{"formula": "spinel zinc gallate", "xc": "PBEsol", "density ρ [g/cc]": 6.129, "mean distance to the closest neighbouring atom [Å]": 1.980, "a-axis lattice constant [Å]": 8.352, "mean bond length at the Zn site for 4-fold coordination [Å]": 1.973, "measured": "density 6.1544 g/cm³, a = 8.335 Å (cubic spinel, powder, x-ray diffraction)"}
{"formula": "CsRbPtCl3Br3", "sg": "R3m", "xc": "r2SCAN+D3(BJ)", "theoretical bandgap [eV]": 1.93}
{"formula": "Ge7Si", "sg": "R3m", "case": "neutral Si vacancy, 32-atom cell, Si-rich", "xc": "LDA", "remark": "doubtful: it includes the strain energy of another functional's geometry", "formation energy [eV]": 2.37}
{"formula": "titanium digermanide", "sg": "Immm", "xc": "optB86b-vdW", "density of electronic states g(E) within roughly 0.2 eV on either side of the Fermi level [states/eV per atom]": 0.560, "Fermi velocity averaged over the Fermi surface [10⁵ m/s]": 5.502}
{"formula": "indium gallium oxide In3GaO6", "sg": "R3", "case": "point defect Cl_O (site 2 of 2), 1 in 24", "xc": "r2SCAN", "remark": "doubtful: it includes the strain energy of another functional's geometry", "substitutional energy [eV]": 3.91}
{"formula": "Ta2O5", "sg": "Cmmm", "case": "(110) surface, 11.1 Å film", "xc": "HSE06@PBE", "VBM depth below vacuum [eV]": 7.74}
{"formula": "KSbP2S7", "sg": "C2", "case": "neutral Sb-on-S antisite (site 1 of 4), 33-atom cell", "xc": "HSE06@PBE", "theoretical maximum gap around the Fermi energy [eV]": 1.574, "theoretical electronic gap between occupied and empty levels [eV]": 1.287, "net spin magnetic moment per cell [μB]": 1, "highest spin magnetic moment among all atomic sites [μB]": 0.279}
{"formula": "RuO2", "sg": "Pa-3", "case": "(110) surface, 6.8 Å film", "xc": "PBEsol", "surface energy γ [J m⁻²]": 1.90}
{"formula": "InGa3Sb4", "sg": "P-43m", "case": "Cd substituting for Ga, 1 in 12", "xc": "PBEsol", "remark": "doubtful", "substitutional energy [eV]": 0.39}
{"formula": "h-magnesium oxide", "case": "point defect Mg_i^{0}, 32-atom cell", "xc": "r2SCAN", "remark": "doubtful", "net spin magnetic moment per cell [μB]": 0.296, "highest spin magnetic moment among all atomic sites [μB]": 0.005}
{"formula": "gallium aluminum nitride Ga5AlN6", "sg": "P31m", "case": "point defect Al_i^{0}, 36-atom cell, from the pure elements", "xc": "MACE-MPA-0 (machine-learned potential)", "formation energy [eV]": 4.85}
{"formula": "hafnium titanium carbide HfTiC2", "sg": "R-3m", "xc": "PBEsol", "E_f [eV/atom]": -0.93}
{"formula": "zinc sulphide", "case": "thin (10-10)-oriented layer, about 10 Å thick, with Te for the outermost S", "xc": "HSE06", "theoretical bandgap [eV]": 1.77}
{"formula": "mercury zinc telluride HgZn4Te5", "sg": "Cm", "case": "point defect Vac_Zn^{0} (site 4 of 4), 30-atom cell", "xc": "PBE", "remark": "doubtful", "net spin magnetic moment per cell [μB]": 0.392, "highest spin magnetic moment among all atomic sites [μB]": 0.028}
{"formula": "Fe-Ru compound FeRu", "sg": "P4/mmm", "case": "(110) slab, 3.6 Å film", "xc": "RPBE", "remark": "doubtful: it includes the strain energy of another functional's geometry", "surface energy γ [J m⁻²]": 2.69}
{"formula": "GeSi3", "sg": "R3m", "case": "point defect Ga_Si (next to 4 Si), under +1% of biaxial strain in the (0001) plane ({111} on the underlying cubic axes), 4.17% Ga", "xc": "PBEsol", "remark": "doubtful", "c-axis lattice parameter [Å]": 18.97, "⟨d⟩ from the doped site to its 4 NNs [Å]": 2.395}
{"formula": "Au-Ag-Sn compound Au2AgSn", "sg": "P-6m2", "case": "point defect Al_Sn, 1 in 8", "xc": "PBE", "remark": "doubtful: it includes the strain energy of another functional's geometry", "substitutional energy [eV]": -0.50}
{"formula": "tantalum tungsten silicide Ta2WSi6", "sg": "C222", "case": "point defect Sn_Si (next to 9 Si, 2 Ta and 3 W), 4.17% Sn", "xc": "r2SCAN", "a-axis lattice constant [Å]": 4.735, "b [Å]": 8.299, "c-axis lattice parameter [Å]": 6.563, "⟨d⟩ from the doped site to its 14 NNs [Å]": 2.898, "relative change in volume per atom [%]": 1.870}
{"formula": "hafnium zirconium nitride HfZr2N3", "sg": "I4/mmm", "xc": "SevenNet-l3i5 (machine-learned potential)", "remark": "without LO-TO splitting", "highest optical phonon frequency at Γ [1/cm]": 497}
{"formula": "Al4As3P", "sg": "P-43m", "xc": "PBEsol", "density ρ [g/cc]": 3.398, "mean distance to the closest neighbouring atom [Å]": 2.414, "a-axis lattice constant [Å]": 5.622, "mean bond length at the As site for 4-fold coordination [Å]": 2.449, "mean bond length at the P site for 4-fold coordination [Å]": 2.393}
{"formula": "wurtzite cadmium telluride", "case": "under +1.6% of biaxial strain in the (0001) plane", "xc": "HSE03", "theoretical maximum gap around the Fermi energy [eV]": 1.367, "theoretical electronic gap between occupied and empty levels [eV]": 1.367, "measured": "CdTe (P63mc): band gap 1.47 eV (film, UV-Vis absorption)"}
{"formula": "gallium aluminum arsenide Ga5AlAs6", "sg": "R3", "case": "point defect Vac_As^{0} (site 4 of 4), 24-atom cell", "xc": "PBEsol", "avg. 1NN radial relaxation around the defect (+ outward, − inward) [Å]": -0.320, "maximum atomic displacement in the host lattice [Å]": 0.371}
{"formula": "PbGe3O8", "sg": "Immm", "case": "point defect Vac_O^{0} (site 1 of 3), 24-atom cell", "xc": "PBEsol", "avg. 1NN radial relaxation around the defect (+ outward, − inward) [Å]": -0.040, "maximum atomic displacement in the host lattice [Å]": 0.861}
{"formula": "hafnium zirconium oxide Hf3ZrO8", "sg": "Amm2", "case": "point defect Vac_O^{0} (site 3 of 6), 24-atom cell", "xc": "PBE", "maximum atomic displacement in the host lattice [Å]": 0.084}
{"formula": "rhombohedral bismuth(III) selenide", "sg": "R-3m", "case": "ultrathin sheet, 1 layer", "xc": "HSE06@PBE", "VBM depth below vacuum [eV]": 6.27}
{"formula": "TaWS2Se2", "sg": "P-6m2", "case": "point defect P_Se, 1 in 8", "xc": "r2SCAN+rVV10", "remark": "doubtful: the cells may differ in a second way, such as a distortion that only some of them made, so their differences needn't come from the stated change", "density of electronic states g(E) within roughly 0.4 eV on either side of the Fermi level [states/eV per atom]": 0.421}
{"formula": "tungsten rhenium oxide WReO6", "sg": "P4/mmm", "case": "point defect Re_W^{0}, 32-atom cell", "xc": "PBEsol", "density of electronic states g(E) within roughly 0.4 eV on either side of the Fermi level [states/eV per atom]": 0.195}
{"formula": "eta-Hf3N2", "case": "point defect Vac_Hf^{0} (6-fold site), 35-atom cell, N-rich", "xc": "r2SCAN", "formation energy [eV]": 0.55}
{"formula": "Pb4Sn4S4TeSe3", "sg": "I4/mmm", "xc": "LDA", "density ρ [g/cc]": 7.161, "mean distance to the closest neighbouring atom [Å]": 2.937, "a-axis lattice constant [Å]": 8.369, "c-axis lattice parameter [Å]": 11.89, "mean bond length at the Se site for 6-fold coordination [Å]": 2.943, "mean bond length at the Te site for 6-fold coordination [Å]": 3.028}
{"formula": "La-Y compound LaY2", "sg": "P-6m2", "xc": "PET-OMat-S (machine-learned potential)", "E_f [eV/atom]": 0.03}
{"formula": "Cd2PCl", "case": "thin (11-20)-oriented layer, about 9 Å thick (on the ordered crystal's own axes), with As for the outermost P", "xc": "PBEsol", "electron affinity (EA) [eV]": 4.38}
{"formula": "SnSiO4", "sg": "Cmmm", "case": "(010) slab, 6.5 Å film", "xc": "PBE", "surface energy γ [J m⁻²]": 0.86}